NbRaO₃ [Pm3̄m, no. 221]; r2SCAN; ρ_calc: 8.56 g/cm^3; cohesive energy (E_coh): 6.30 eV atom⁻¹; electronic DOS g(EF): 0.26 per eV per atom
AgCs₂Cl₄ [P4/mmm, no. 123]; HSEsol; calculated minimum direct band gap: 1.72 eV; ρ_calc: 3.27 g/cm^3; decomposition energy ΔEd (compound minus competing phases): 9 meV atom⁻¹
Fe3Co4Be [Im-3m]; PBE; magnetic moment: 1.71 Bohr magnetons per atom
FeNiLi₂O₄ [P2₁, no. 4]; r2SCAN; magnetic moment: 0.00 Bohr magnetons per atom
KCaBi [Pnma]; r2SCAN; ρ_calc: 4.20 g/cm^3; decomposition energy ΔEd (compound minus competing phases): -64 meV atom⁻¹; cohesive energy (E_coh): 2.62 eV atom⁻¹
RhNaO₂ [Fd3̄m, no. 227]; DD-r2SCANH with spin-orbit coupling; calculated band gap Eg: 3.52 eV [lab value: RhNaO2 (R-3m): band gap 1.8 eV (298 K, UV-vis diffuse reflectance)]
PtNa₂Se₂ [Cmc2₁, no. 36]; r2SCAN with spin-orbit coupling; valley splitting energy at the top of the valence band with the r2SCAN meta-GGA: 0.000 meV
Rh₄NaAs₃ [P4/mmm, no. 123]; r2SCAN; magnetic moment: 0.00 Bohr magnetons per atom
Cd₂Eu [Imma, no. 74]; r2SCAN; magnetic moment: 0.00 Bohr magnetons per atom
Ni₂NaO₄ [P2/m, no. 10]; r2SCAN+U; ρ_calc: 4.86 g/cm^3; decomposition energy ΔEd (compound minus competing phases): 139 meV atom⁻¹
OsB₃ [P6̄m2, no. 187]; r2SCAN; mean atomic volume: 8.3 A^3/atom
Mn4CBr4 [I-4]; r2SCAN+rVV10; maximum altermagnetic spin splitting: 0.32 eV; average AM spin splitting: 0.043 eV; energy of the lowest non-altermagnetic order relative to the lowest altermagnetic order: 2.0 meV per magnetic atom